In the lab, BaLu2Se4 (Pnma) shows a volume of 27.54 Å³/atom (293 K, diffraction). With r2SCAN, we obtain for BaLu2Se4 in Pnma a volume of 27.9 Å³ per atom.
Calculations on Ta2NbS6 in P-31m with r2SCAN+D4 yield a volume of 19.8 Å³ per atom.
Calculations on Cu2InAlSe3S in P1 with r2SCAN+rVV10 yield a volume of 21.9 Å³ per atom.
With r2SCAN, we obtain for CaY in R-3m a volume of 37.4 Å³ per atom.
Experiment gives Ca2Bi (I4/mmm) a volume of 30.71 Å³/atom (diffraction). Calculations on Ca2Bi in I4/mmm with r2SCAN+rVV10 yield a volume of 32.6 Å³ per atom.
Measurements on ZnMoO4 (P-1) find a volume of 14.27 Å³/atom (diffraction). With r2SCAN+U+rVV10, we obtain for ZnMoO4 in P2/c a volume of 10.8 Å³ per atom.
Calculations on CuV2O6 in P-1 with r2SCAN+U yield a volume of 12.2 Å³ per atom.
With r2SCAN+U+rVV10, we obtain for MoBrCl3 in P-1 a volume of 25.8 Å³ per atom.
With HSE06, we obtain for Mg(SCN)2 in C2/c a volume of 18.6 Å³ per atom.
Calculations on Zr2CSe MAX phase with r2SCAN+rVV10 yield a volume of 16.4 Å³ per atom.
Calculations on LaY7O12 in C2/c with r2SCAN yield a volume of 15.3 Å³ per atom.
With r2SCANh, we obtain for Ag16Zn8WSi7O32 in P1 a volume of 13.3 Å³ per atom.
Calculations on HfTi2AlN in Cmcm with r2SCAN yield a volume of 14.8 Å³ per atom.
Calculations on Ag3Hg2In3Te8 in P-4 with r2SCAN+rVV10 yield a volume of 33.8 Å³ per atom.
Calculations on Ruddlesden-Popper SrLa2Al2O7 in I4/mmm with r2SCAN yield a volume of 12.1 Å³ per atom.
With r2SCAN+rVV10, we obtain for SrAg6Ga2 in P4/mmm a volume of 19.3 Å³ per atom.